C7H5Br2NO2 (space group P-1, no. 2) was studied in rVV10, where its hole eff. mass (directional harmonic avg.) equals 2.880 m₀.

Se3Te2 (space group Cc) (+3.6% biaxial strain in the (001) plane, other dimensions held) was studied in DD-r2SCANH, where its computed minimum direct energy gap equals 1.784 eV. In experiments on Te0.4Se0.6 (alloy, P3121), the band gap is 1.25 eV (film, transmittance and reflectance).

Within DFT (PBEsol), Cu2HfZr2S8 (space group C2/m) is found to have a mass per unit volume of 4.893 g/cc, an average nearest-neighbour interatomic distance of 2.408 Å, a lattice parameter along the a axis of 11.36 Å, a lattice parameter b of 7.053 Å, a c of 6.358 Å and a β angle of the conventional unit cell of 97.16 deg.

Within DFT (LDA), Rb3PoF (space group Pm-3m, no. 221) is found to have a stiffness matrix element C44 of 13.07 GPa, a Poisson's ratio (Voigt–Reuss–Hill average) of 0.255, a longitudinal sound velocity vl (polycrystalline) of 2.958 km s⁻¹, a polycrystalline transverse sound velocity of 1.696 km s⁻¹ and a Debye temperature ΘD from the average sound velocity of 178.6 K.

Within BLYP, Cr (space group Im-3m) is found to have a density of states N(E) averaged over approximately EF ± 0.2 eV of 0.745 states/eV per atom and a mean magnitude of the group velocity on the Fermi surface of 5.121 10⁵ m/s.

Ag2SnSe2Te (space group Cmc21) (at 0.5 GPa) was studied in DFT (r2SCAN), where its volume per atom equals 29.4 Å3/atom.

Within DFT (PBEsol), Sr2LiAuP2 (space group Pmm2, no. 25) is found to have a G_Hill of 35.33 GPa, a Young's modulus (Voigt–Reuss–Hill average) of 87.93 GPa, a Poisson's ratio (Voigt–Reuss–Hill average) of 0.244, a longitudinal sound velocity vl (polycrystalline) of 4.356 km s⁻¹, a polycrystalline transverse sound velocity of 2.533 km s⁻¹ and a Debye temperature ΘD from the average sound velocity of 297.8 K.

Within PET-OMat-S (machine-learned potential), Pd7Pb (space group Fm-3m, no. 225) is found to have a ΔEf of -0.15 eV per atom.

Within PBEsol+DMFT, ordered Hf0.5Ti0.5Nb0.5Ta0.5C2 (space group P-1, no. 2) (-2.4% biaxial strain in the (100) plane) is found to have a largest long-lived d-shell local moment in the paramagnetic state of 0.070 Bohr magnetons, a largest instantaneous d-electron local moment of 1.650 Bohr magnetons and a quasiparticle mass renormalization of 1.034.

Within DFT (PBEsol), Co2OS (space group Pmmn, no. 59) is found to have a volume per atom of 10.1 Å3/atom.

MnGaGe (space group P4/nmm, no. 129) (+3.6% biaxial strain in the (001) plane) was studied in rSCAN, where its density of states N(E) averaged over approximately EF ± 0.2 eV equals 0.539 states/eV per atom, its spin polarization around the Fermi energy equals -30.40 % and its maximum site-projected spin moment equals 3.214 Bohr magnetons. Experiment gives unstrained MnGaGe (Cu2Sb type, P4/nmm) an ordered moment of 1.66 μB (for Mn, M(I) site).

V3Cr5 (space group P4/mmm, no. 123) (-1% biaxial strain in the (110) plane) was studied in SevenNet-0 (machine-learned potential), where its strain-induced change in total energy equals -0.031 meV atom⁻¹ and its average in-plane stress (σxx + σyy)/2 (tensile > 0) equals 0.442 GPa.

Hf4Si2CO (space group P-3m1, no. 164) was studied in SevenNet-0 (machine-learned potential) (remark: doubtful: it relaxed to a cell whose proportions differ from the given one's by over 8%), where its stiffness matrix element C44 equals 100.2 GPa, its Poisson's ratio (Voigt–Reuss–Hill average) equals 0.316, its longitudinal sound velocity vl (polycrystalline) equals 4.720 km s⁻¹, its polycrystalline transverse sound velocity equals 2.450 km s⁻¹ and its Debye temperature ΘD from the average sound velocity equals 328.6 K.

Zr2Ru3IrSi2Ge (space group Amm2, no. 38) was studied in PET-OMat-S (machine-learned potential) (remark: without LO-TO splitting), where its highest optical phonon frequency at Γ equals 398 cm-1.

Within PBEsol+DMFT, B2 VRu (space group Pm-3m, no. 221) (at 16 GPa) is found to have a largest long-lived d-shell local moment in the paramagnetic state of 0.374 Bohr magnetons, a largest instantaneous d-electron local moment of 1.864 Bohr magnetons and a quasiparticle mass renormalization of 1.335.

Within HSE06+D3(BJ), Hf2ZrSnS8 (space group P1, no. 1) is found to have a computed minimum direct energy gap of 1.646 eV.